DFT results

* B20 CoSi (P2₁3, cubic): AM05 (remark: without LO-TO splitting) highest Γ-point phonon frequency 447 cm^-1 [measured: highest zone-centre phonon 423.4 cm⁻¹ (B20 cubic, single crystal, 40 K, inelastic neutron scattering)]
* Hf₂ZrCP (R3m, rhombohedral): PET-MAD-S 1.6 (machine-learned potential) bulk modulus 131 GPa
* ordered GaP₀.₂₅As₀.₇₅ (Amm2, orthorhombic): GFN1-xTB (tight binding) lowest zone-centre optic mode frequency (negative when imaginary) 50.25 cm^-1
* RuSn₂ (P4₂/mnm, tetragonal): PBE volume per atom 24.9 Å³/atom [measured: RuSn2 (I4/mcm): volume 19.37 Å³/atom (diffraction)]
* fluorite-type LaH₂: PET-OMat-S (machine-learned potential) Voigt–Reuss–Hill shear modulus 31.36 GPa, E_Hill 80.42 GPa, elastic constant C11 84.44 GPa, elastic constant C12 50.15 GPa, elastic constant C44 46.94 GPa, ν_VRH 0.282
* Ba2YNbO6 (Fm-3m), +1% biaxial strain in the (111) plane, other dimensions held: HSE06@PBE calculated direct band gap 4.738 eV [measured: unstrained Ba2YNbO6 (Fm-3m): band gap 3.8 eV (powder, diffuse reflectance)]
* BaSr₂MgGe₂O₈ (P-3m1, trigonal), (0001) plane strained biaxially by -4.5%, remaining dimensions unchanged: r²SCANh calculated band-gap energy 5.61 eV
* Sc₄YN₅ (I4/mmm, tetragonal): PET-OMAD-S (machine-learned potential) Voigt–Reuss–Hill shear modulus 152.4 GPa, E_Hill 361.2 GPa, elastic constant C11 397.1 GPa, elastic constant C12 89.77 GPa, elastic constant C13 85.19 GPa, elastic constant C33 404.9 GPa
* GeSi3O8 (C2), +1% biaxial strain in the (001) plane: PBEsol volume per atom 14.8 Å³/atom
* half-Heusler TaFeSb (F-43m), +3% uniaxial strain along [110], other dimensions held: PBE (remark: doubtful) directionally averaged hole effective mass (harmonic mean) 0.972 mₑ
* TaAl (P4/mmm): PBE density of electronic states g(E) within roughly 0.2 eV on either side of the Fermi level 0.394 states/eV per atom, average Fermi velocity 5.918 10⁵ m/s, relative energy E_rel vs. the CuPt-type polymorph -152.0 meV atom⁻¹
* Ge₂Si₃C₃Sn₂ (R3m, rhombohedral), under biaxial strain of +2% in the (0001) plane: PBEsol strain energy 9.490 meV atom⁻¹, mean in-plane normal stress in the tension-positive convention 4.449 GPa